body-centered tetragonal elemental tin in I4/mmm, No. 139 / PET-OMat-S (machine-learned potential) / volume: 27.9 Å³/atom; vs experiment: volume = 29.51 Å³/atom (diffraction)
GeSi4 in C2/m, +3% uniaxial strain along [010] / SevenNet-l3i5 (machine-learned potential) / volume: 21.3 Å³/atom
PtCoOSe in R3m, No. 160 / PET-OMat-S (machine-learned potential) / volume: 15.1 Å³/atom
NiMn in P4/mmm, -1.5% uniaxial strain along [001] / PBEsol / volume: 10.9 Å³/atom; vs experiment: unstrained NiMn (P4/mmm): volume = 11.89 Å³/atom (diffraction)
LuScGaN3 in I4mm, No. 107 / PET-OMAD-S (machine-learned potential) / volume: 11.3 Å³/atom
HfZrTi2O8 in Imm2, No. 44, +0.8% biaxial strain in the (001) plane / PBEsol / volume: 11.6 Å³/atom
Ge3Sn in P3m1, No. 156 / r2SCAN / volume: 25.8 Å³/atom
SnSiGe2 in P3m1, No. 156 / LDA / volume: 23.7 Å³/atom